DFT results

[r²SCAN, for the best-conducting or the mean polarisation] monoclinic NbTe2 [C2/m] (remark: above a zero of ε1 at 1.42 eV that is too damped to count): energy of the lowest plasmon for the best-conducting or the mean polarisation = 19.51 eV
[DFT (r2SCAN)] CuHg2AlS4 [I-4]: lattice thermal conductivity along a at 300 K by the Boltzmann equation in r2SCAN = 0.87 W/(m K), lattice thermal conductivity along b at 300 K by the Boltzmann equation in r2SCAN = 0.87 W/(m K), lattice thermal conductivity along c at 300 K by the Boltzmann equation in r2SCAN = 0.90 W/(m K), free path beyond which half of the heat is carried at 300 K by the Boltzmann equation in r2SCAN = 39.3 nm, mean lattice thermal conductivity with one isotope of each element at 300 K by the Boltzmann equation in r2SCAN = 0.88 W/(m K), share of the heat-carrying phonons' scattering that is by four-phonon collisions at 300 K by the Boltzmann equation in r2SCAN = 38.3 %
[r²SCAN+rVV10] CdIn2GeSb4 [#121]: volume = 32.9 Å³/atom
[DFT (r2SCAN)] Sc7Pd2Te2 [#44] (remark: the magnetic order is undecided): largest atomic moment = 0.09 μB, magnetisation = 0.03 T, size of the spin polarisation at Fermi level = 3 %, lead of parallel spins over the best other order = 1 meV per magnetic atom
[hybrid DFT (HSE06)] La2SnTe [#141]: density = 6.25 g/cm³, energy above competing phases = 5 meV/atom
[DFT (r2SCAN)] MgCd3Se4 [P-43m]: density = 4.99 g/cm³, energy above competing phases = 3 meV/atom, cohesive energy = 2.82 eV/atom
[DFT (r2SCAN)] CaIn2N2 [#166]: lattice thermal conductivity in its best direction at 300 K by the Boltzmann equation in r2SCAN = 18.22 W/(m K)
[hybrid DFT (HSE06)] Zn3Ta2O8 [#15]: calculated least direct gap = 5.46 eV [lab value: band gap = 4.5 eV (powder, UV-Vis diffuse reflectance)]